{"formula": "Ag2ZnGeS2Te2", "sg": "Fmm2, orthorhombic", "xc": "HISS", "calculated smallest direct gap [eV]": 0.768, "hole mass (harmonic mean over directions) [m_e]": 0.459}
{"formula": "ordered Sn1.5GeSi0.5N4", "sg": "R3m, rhombohedral", "case": "at 1.5 GPa", "xc": "HSE", "calculated smallest direct gap [eV]": 2.068}
{"formula": "ordered In0.25Ga0.25Al0.5N", "sg": "Amm2, orthorhombic", "case": "-1% (001) biaxial strain", "xc": "HSE", "calculated smallest direct gap [eV]": 2.909}
{"formula": "Ba2Y2O5", "sg": "C2/m, monoclinic", "xc": "HSE", "calculated smallest direct gap [eV]": 4.561}
{"formula": "LuInNb2O8", "sg": "Cm, monoclinic", "xc": "AM05", "calculated smallest direct gap [eV]": 3.864}
{"formula": "Mg3ZnS4", "sg": "Cmmm", "xc": "HSE", "calculated smallest direct gap [eV]": 2.499}
{"formula": "SrSnP2O8", "sg": "C2/m, monoclinic", "xc": "HSE", "calculated smallest direct gap [eV]": 5.967}
{"formula": "Ba2FeH6", "sg": "Fm-3m, cubic", "xc": "TPSSh", "calculated smallest direct gap [eV]": 2.707}
{"formula": "BiN2F5", "sg": "Immm, orthorhombic", "xc": "DFT-LDA", "calculated smallest direct gap [eV]": 2.572}
{"formula": "ZnPbF6", "sg": "R-3", "case": "+3% uniaxial strain along [1-100], other dimensions held", "xc": "PBE0+SOC", "calculated smallest direct gap [eV]": 4.891, "energy relative to the unstrained cell [meV/atom]": 1.619, "uniaxial stress, positive in tension [GPa]": 1.125}
{"formula": "2H-WSe2", "case": "+4.5% (0001) biaxial strain", "xc": "r²SCAN+rVV10", "calculated smallest direct gap [eV]": 1.142, "expt.": "WSe2 (P63/mmc): smallest direct gap 1.69 eV (as the energy of the A exciton, extrapolated to 0 K, by reflectance contrast spectroscopy, on a flake 20 nm thick)"}
{"formula": "BeO", "sg": "Pm-3n", "case": "at 15 GPa", "xc": "HSE", "calculated smallest direct gap [eV]": 7.301, "expt.": "BeO (wurtzite, P63mc) at ambient pressure: band gap 10.6 eV"}
{"formula": "HfPt2S4Se2", "sg": "P-3m1, trigonal", "xc": "DFT-LDA", "calculated smallest direct gap [eV]": 0.964}
{"formula": "Na3H2At", "sg": "I4/mmm", "case": "-1% biaxial strain in the (001) plane", "xc": "MS-PBEl", "calculated smallest direct gap [eV]": 4.059}
{"formula": "Mg3HgTe4", "sg": "P-43m", "case": "at 6 GPa", "xc": "rMGGAC", "calculated smallest direct gap [eV]": 2.434}
{"formula": "rock-salt MgSe", "sg": "Fm-3m", "xc": "mBJ", "calculated smallest direct gap [eV]": 3.722, "expt.": "MgSe (zinc blende, F-43m): band gap 4.05 eV (300 K)"}
{"formula": "Ba5Bi2OSe", "sg": "P4/mmm, tetragonal", "case": "in the unit cell of Ba5Bi2OTe", "xc": "SCAN0", "calculated smallest direct gap [eV]": 1.843}
{"formula": "LiBaIrH6", "sg": "F-43m, cubic", "xc": "TASK", "calculated smallest direct gap [eV]": 4.518}
{"formula": "K2MgZrS4", "sg": "P2/m", "xc": "HSE", "calculated smallest direct gap [eV]": 2.135}
{"formula": "Cd3Hg3Se5Te", "sg": "P3m1, trigonal", "case": "-0.5% (10-10) biaxial strain", "xc": "HISS", "calculated smallest direct gap [eV]": 0.316, "energy relative to the unstrained cell [meV/atom]": 0.435, "mean in-plane stress, positive in tension [GPa]": -0.463}
{"formula": "CsRb2At3", "sg": "P-3m1", "case": "+0.5% biaxial strain in the (0001) plane", "xc": "DSH", "calculated smallest direct gap [eV]": 5.469}
{"formula": "PbMgC2O6", "sg": "R-3, rhombohedral", "case": "in the unit cell of BaMgC2O6", "xc": "HSE", "calculated smallest direct gap [eV]": 5.749}
{"formula": "Tl2HgSiSe4", "sg": "I-42m", "case": "+1.2% shear strain between [110] and [001]", "xc": "MS2", "calculated smallest direct gap [eV]": 0.988}
{"formula": "Nb2W2O11", "sg": "R-3m, rhombohedral", "xc": "DD-r²SCANH", "calculated smallest direct gap [eV]": 4.670}
{"formula": "CdHg2SeTe2", "sg": "I-4m2, tetragonal", "xc": "HSEsol", "calculated smallest direct gap [eV]": 0.205}
{"formula": "ordered Ba0.25Ca0.75S", "sg": "Cmmm, orthorhombic", "xc": "r²SCAN+rVV10", "calculated smallest direct gap [eV]": 2.550}
{"formula": "NaLi2BiBr6", "sg": "R-3, rhombohedral", "case": "+1.5% (0001) biaxial strain", "xc": "HSE", "calculated smallest direct gap [eV]": 4.285}
{"formula": "Ag2ZnGeS2Se2", "sg": "Fmm2", "xc": "r²SCAN", "calculated smallest direct gap [eV]": 0.439}
{"formula": "bridgmanite (MgSiO3)", "xc": "HSE", "calculated smallest direct gap [eV]": 8.037, "expt.": "MgSiO3 (enstatite, Pbca): band gap 8.8 eV (300 K, normal-incidence specular reflectance)"}
{"formula": "2H-MoTe2", "sg": "P63/mmc", "xc": "HSE", "calculated smallest direct gap [eV]": 1.407, "expt.": "smallest direct gap 1.06 eV (roughly, as the A exciton's energy, at an unstated temperature, by spectroscopic ellipsometry, on exfoliated multilayer flakes)"}
{"formula": "RbScO2", "sg": "P6_3/mmc, hexagonal", "case": "at 1.5 GPa", "xc": "GW (G0W0 from r²SCAN)", "calculated smallest direct gap [eV]": 6.088}
{"formula": "PbCd2Te3", "sg": "Imm2, orthorhombic", "xc": "HSE", "calculated smallest direct gap [eV]": 2.149}